First-principles data

crystal  space group  case  expt.  method  remark  result
WMoSe3Te  P3m1  -0.75% uniaxial strain along [11-20]  -  rev-vdW-DF2  doubtful  CBM effective mass 0.54 m0
magnesium chromite (MgCr2O4)  Cmc21, no. 36  uniaxially strained by -1% along [001]  -  DFT-PBE  -  longest O–X distance (X = first-shell neighbor) 2.262 Å; strain averaged over the two transverse directions 0.241 %
cubic perovskite barium titanate  -  uniaxially strained by +4.5% along [001]  unstrained BaTiO3 (Pm-3m): band gap 3.41 eV (thermal gap from high-temperature equilibrium conductivity (above 600 C), conductivity minimum vs PO2)  DFT-HSE06  -  calculated band gap Eg 3.04 eV
body-centered cubic gold  -  -  -  DFT-PBE  -  near-Fermi-level density of states (DOS, window half-width ≈ 0.2 eV) 0.292 states/eV per atom; mean carrier speed at the Fermi energy 13.76 10⁵ m/s
TiIn3O6  R3  +2.4% uniaxial strain along [11-20]  -  DFT-PBEsol  -  calculated band gap Eg 0.00 eV
NaZn2Al2  I4/mmm, no. 139  -  -  DFT (LDA)  -  average volume per atom 18.1 A^3/atom
TiNiSi3  Cmmm, no. 65  -  -  DFT-PBE  -  average volume per atom 14.4 A^3/atom
L10 FeNi  P4/mmm, no. 123  -  FeNi (alloy, Fm-3m): ordered moment 2.6 μB (for Fe, neutron diffuse scattering)  BLYP  -  near-Fermi-level density of states (DOS, window half-width ≈ 0.2 eV) 0.605 states/eV per atom; mean carrier speed at the Fermi energy 4.729 10⁵ m/s; DOS spin polarization near EF -39.07 %; max. atomic spin moment ms 2.583 Bohr magnetons
Y2Sc3InSb6  Cm, no. 8  -  -  PET-OMat-S (machine-learned potential)  -  ΔHf -0.78 eV/atom
Zr3CN2  C2/m, no. 12  C2/m configuration, 50% heteroatomic pairs  -  PET-OMAD-S (machine-learned potential)  -  relative energy taking the C2/m atomic ordering with 44% unlike-species pairs as zero 2.591 meV atom⁻¹
VWC  Pmn21, no. 31  -  -  DFT-PBEsol  -  average volume per atom 11.5 A^3/atom
Al3AsP2  P3m1, no. 156  -  -  DFT-r2SCAN  -  CBM effective mass 0.32 m0
ordered Mg0.5Zn0.5S0.75Se0.25  Amm2, no. 38  biaxial ε∥ = +2%, (100) plane  -  PET-OMat-S+D3(BJ) (machine-learned potential)  -  average volume per atom 22.2 A^3/atom
α′-NaV2O5  -  6 GPa  -  DFT-PBEsol  -  net magnetic moment μ 0.02 μ_B/atom
Pd4SiGe  P-6m2  at 9 GPa  -  MACE-MPA-0 (machine-learned potential)  -  average volume per atom 14.2 A^3/atom
Hf3C2  P63/mmc, no. 194  -  -  vdW-DF-C09  -  near-Fermi-level density of states (DOS, window half-width ≈ 0.2 eV) 0.255 states/eV per atom
CsInHf2O6  P4/mmm, no. 123  6 GPa  -  DFT-PBE  without LO-TO splitting  top zone-centre optical mode 872 cm-1
B2 MgAg  Pm-3m  -  C11 84 GPa (B2, single crystal, 298 K), C12 57.65 GPa (beta', single crystal, 200 K)  DFT-r2SCAN  -  near-Fermi-level density of states (DOS, window half-width ≈ 0.2 eV) 0.269 states/eV per atom; mean carrier speed at the Fermi energy 13.27 10⁵ m/s; GH 32.74 GPa; polycrystalline Young's modulus (Hill) 85.21 GPa; C11 91.31 GPa; C12 61.46 GPa
hawleyite (cadmium sulfide)  -  uniaxially strained by -1.5% along [001]  unstrained CdS (F-43m): volume 24.81 Å³/atom (diffraction)  PET-OMAD-S (machine-learned potential)  -  average volume per atom 24.7 A^3/atom
FeMoPSb  Pm  -  -  vdW-DF-C09  -  calculated band gap Eg 0.00 eV
In3PAs2  C222, no. 21  -  -  r²SCAN+rVV10  -  CBM effective mass 0.03 m0
ordered ReSe1.5Te0.5  P3m1, no. 156  -  -  PBE+D3(BJ)  -  near-Fermi-level density of states (DOS, window half-width ≈ 0.4 eV) 0.780 states/eV per atom; max. atomic spin moment ms 0.066 Bohr magnetons
zirconium germanate (ZrGeO4)  Cmmm, no. 65  -  -  DFT-PBE  -  calculated band gap Eg 1.45 eV
ordered Mg0.5Hg0.5O  P3m1, no. 156  -  -  MACE-MPA-0 (machine-learned potential)  -  ΔHf -1.49 eV/atom